DFT results

Compound	Symmetry	System	Functional	Remark	Net magnetic moment [μB/atom]	expt.
CsRb₂MnO₄	I4̄2m	at 1.5 GPa	DFT (r2SCAN)	-	0.25	-
YUO4	P4/mmm	+2.4% biaxial strain in the (001) plane	PBEsol+U+SOC	-	0.12	-
Ni₃AgCu₄	P2/m	-	DFT (PBEsol)	-	0.02	-
Li₂UTe₃	C2/m	-	hybrid DFT (HSE06)	-	0.33	-
VCu3	P63/mmc	-	DFT (LDA)	not the ground state	0.26	-
LuVO₃	Pnma	at 5 GPa	DFT (PBEsol)	-	0.40	-
Ba₂Al₃FeO₈	P3	-	DFT (PBEsol)	-	0.36	-
1:2 ordered perovskite Ba₃NiNb₂O₉	-	-2.25% uniaxial strain along [11-20], other dimensions held	hybrid DFT (HSE06)	-	0.13	unstrained Ba3NiNb2O9 (P-3m1): saturation moment per atom = 0.1467 μB (polycrystal, in a saturating field, 1.4 K, high-field DC magnetization)
Mo2TiVO8	Cmmm	-	HISS	not the ground state	0.25	-
MoCoPd₂	P4/mmm	-	DFT (PBEsol)	-	0.22	-
Fe₅Co₂Ni	R3m	-	hybrid DFT (HSE06)	-	2.49	-
CrCdO₆I	P3̄1c	-	DFT (PBEsol)	-	0.33	-